First-principles data

Q: What does DFT-r2SCAN give for NiPd11Tl4H3 [P4mm] (remark: the magnetic order is undecided)?
A: The largest atomic magnetic moment is 0.47 μB, the magnetic polarization J is 0.02 T, the modulus of the electron spin polarization P(EF) is 44 % and the energy by which FM order is favored over the best competing order is 2 meV per magnetic atom.

Task: estimate the DFT-r2SCAN result for monoclinic Al₂Zn₃SiO₈ [C2/m].
Answer: bulk modulus B 201 GPa

Task: estimate the DFT-r2SCAN result for monoclinic Ga₂SiO₃ [P2₁].
Answer: mean atomic volume 14 Å^3/atom

Task: estimate the DFT-r2SCAN result for CrNb5O6 [P4/mmm].
Answer: mean atomic volume 12 Å^3/atom

Q: What does DFT-r2SCAN give for monoclinic Al₁₉Co₆ [C2/m]?
A: The net magnetization is 0.0 μ_B/atom.

Q: What does r²SCAN+rVV10 give for rhombohedral HfPdBi₂O₆ [R3̄m] (remark: the magnetic order is undecided)?
A: The largest atomic magnetic moment is 0.45 μB, the magnetic polarization J is 0.00 T, the modulus of the electron spin polarization P(EF) is 0.00 % and the energy by which FM order is favored over the best competing order is -1 meV per magnetic atom.

Q: What does DFT-r2SCAN give for cubic NiCoMg₄ [F4̄3m]?
A: The heat of formation is 0.0 eV atom⁻¹.

Task: estimate the r²SCAN+rVV10 result for triclinic Zr₃Sc₈S₁₃ [P1̄].
Answer: average voltage vs. Li down to 0.05 V 0.28 V, specific capacity Q for Li at potentials ≥ 0.05 V 664 mAh/g and ΔV/V0 after Li uptake to a lower cutoff of 0.05 V 91 %

Task: estimate the DFT-r2SCAN result for monoclinic Ta₂Mg₂O₅ [C2/m].
Answer: heat of formation -2.8 eV atom⁻¹

Task: estimate the DFT-PBEsol result for Co3Ga2 [R-3m].
Answer: heat of formation -0.1 eV atom⁻¹

Task: estimate the r²SCAN+U result for a rhombohedral RuScNi₂Ba₄O₁₂(011̄2) slab [R3m] (remark: may be polar).
Answer: γ_surf 1.0 J/m^2

Task: estimate the DFT-r2SCAN result for monoclinic Mn₂Na₃P₃ [P2₁/m].
Answer: mean atomic volume 21 Å^3/atom

Task: estimate the DFT-r2SCAN result for orthorhombic GaFeMnLaGe [Imm2].
Answer: elastic shear modulus 53 GPa and tensile modulus 130 GPa

Task: estimate the r²SCAN+U result for hexagonal MnYb₃AsF₅ [P6₃mc].
Answer: heat of formation -3.2 eV atom⁻¹

Q: What does DFT-PBEsol give for orthorhombic Pd₆Ni₂B [Pmmm] (remark: the magnetic order is undecided)?
A: The net magnetization is 0.2 μ_B/atom.

Q: What does DFT-r2SCAN give for hexagonal OsMnB₂ [P6̄m2]?
A: The bulk modulus B is 220 GPa.

Task: estimate the r²SCAN+rVV10 result for ZnTiSb2O6 [R3].
Answer: mean atomic volume 15 Å^3/atom

Q: What does derived from a Pourbaix diagram (r²SCAN, with tabulated energies of ions and oxides) give for breithauptite (NiSb) [P63/mmc]?
A: The max. ΔG_pbx per Ni atom (pH 14, −0.2 to 0.2 V) is 0.21 eV.

Q: What does DFT-r2SCAN give for cubic Al₂Au₂Zr [F4̄3m] (ISPIN = 1)?
A: The mean atomic volume is 17 Å^3/atom.

Task: estimate the r²SCAN+rVV10 result for tetragonal GaFeAg₂Te₄ [P4̄m2].
Answer: elastic shear modulus 12 GPa and tensile modulus 35 GPa

Task: estimate the r²SCAN+rVV10 result for rhombohedral In₅Tl₆AuCs₈ [R3̄c].
Answer: heat of formation -0.3 eV atom⁻¹

Q: What does DFT-r2SCAN give for trigonal CuIrSi₂ [P3̄m1]?
A: The mean atomic volume is 14 Å^3/atom.

Q: What does DFT-r2SCAN give for tetragonal AgYOTe [P4/nmm]?
A: The net magnetization is 0.0 μ_B/atom.

Task: estimate the DFT-PBEsol result for orthorhombic WTiB₂ [Pmc2₁].
Answer: bulk modulus B 297 GPa

Task: estimate the r²SCAN+rVV10 result for monoclinic Th₂NdSb₃Te [Cc].
Answer: crystal density 8.66 g/cc and E_compound − E_competing phases 28 meV per atom

Q: What does DFT-r2SCAN give for orthorhombic Au₃Ag₅Si₂ [Cmcm] (ISPIN = 1)?
A: The heat of formation is 0.0 eV atom⁻¹.

Q: What does r²SCAN+U give for monoclinic Ni₃Zn₄Cd₂Mg₁₂O₂₁ [Cm]?
A: The mean atomic volume is 10 Å^3/atom.

Task: estimate the r²SCAN+U result for trigonal CoZnSr₂O₄ [P3₁21].
Answer: mean atomic volume 15 Å^3/atom

Task: estimate the DFT-r2SCAN result for monoclinic AlGa₂InO₆ [C2].
Answer: crystal density 5.65 g/cc, E_compound − E_competing phases 19 meV per atom and cohesive energy 5.19 eV atom⁻¹

Measurements on Cd2Os2O7 (Fd-3m) find a smallest direct gap of 0.15 eV (cubic pyrochlore, single crystal, optical conductivity).
Q: What does DFT-HSE06 give for Cd2Os2O7 [Fd-3m]?
A: The computed smallest direct band-gap energy Eg,dir is 1.67 eV.

Task: estimate the DFT-r2SCAN result for orthorhombic VMgSiO₄ [Pnma].
Answer: net magnetization 0.0 μ_B/atom

Q: What does r²SCAN+rVV10 give for monoclinic BiAsS₃ [P2₁/c]?
A: The computed band gap is 1.8 eV.